Calculated properties

diamond (C), -1% (001) biaxial strain; PBEsol; softest optical mode frequency at q = 0 (negative if unstable): 1324 cm^-1
In3Ga3WO12 in R3; PET-MAD-S 1.6+D3(BJ) (machine-learned potential); softest optical mode frequency at q = 0 (negative if unstable): 82.36 cm^-1
AlBSb<sub>2</sub> in R3m, rhombohedral; r2SCAN; softest optical mode frequency at q = 0 (negative if unstable): 63.22 cm^-1
ZrSiC<sub>2</sub> in P6<sub>3</sub>mc, hexagonal; PET-OMat-S+D3(BJ) (machine-learned potential); softest optical mode frequency at q = 0 (negative if unstable): -25.68 cm^-1
zinc-blende AlAs in F-43m, cubic, +0.75% (001) biaxial strain; PBEsol; softest optical mode frequency at q = 0 (negative if unstable): 349.4 cm^-1; ⟨ε<sub>∞</sub>⟩: 9.624 [experiment: unstrained AlAs (F-43m): electronic permittivity 8.16]
Sr<sub>2</sub>ZnN<sub>2</sub> in I4/mmm, tetragonal, +2% (100) biaxial strain; PBEsol; softest optical mode frequency at q = 0 (negative if unstable): 106.7 cm^-1
ordered PbHf<sub>0.5</sub>Ti<sub>0.5</sub>O<sub>3</sub> in P4mm, tetragonal; MACE-MPA-0 (machine-learned potential); softest optical mode frequency at q = 0 (negative if unstable): -93.03 cm^-1
Hg<sub>2</sub>Nb<sub>2</sub>O<sub>7</sub> pyrochlore, +1% (001) biaxial strain; PBE; softest optical mode frequency at q = 0 (negative if unstable): -119.5 cm^-1
TaAsCl, 2D form, uniaxially strained by +3.2% along a shortest lattice vector; r2SCAN (remark: doubtful: the cells may differ in a second way, such as a distortion that only some of them made, so their differences needn't come from the stated change); softest optical mode frequency at q = 0 (negative if unstable): 77.29 cm^-1
Mg<sub>6</sub>SeTe<sub>5</sub> in Cmmm, orthorhombic, +2.4% (001) biaxial strain, out-of-plane dimension fixed; PBEsol; softest optical mode frequency at q = 0 (negative if unstable): -77.17 cm^-1
trigonal Te, uniaxially strained by +3% along [1-100]; SevenNet-l3i5+D3(BJ) (machine-learned potential); softest optical mode frequency at q = 0 (negative if unstable): 52.29 cm^-1
HgZn3O4 in P3m1; SevenNet-0 (machine-learned potential); softest optical mode frequency at q = 0 (negative if unstable): 23.52 cm^-1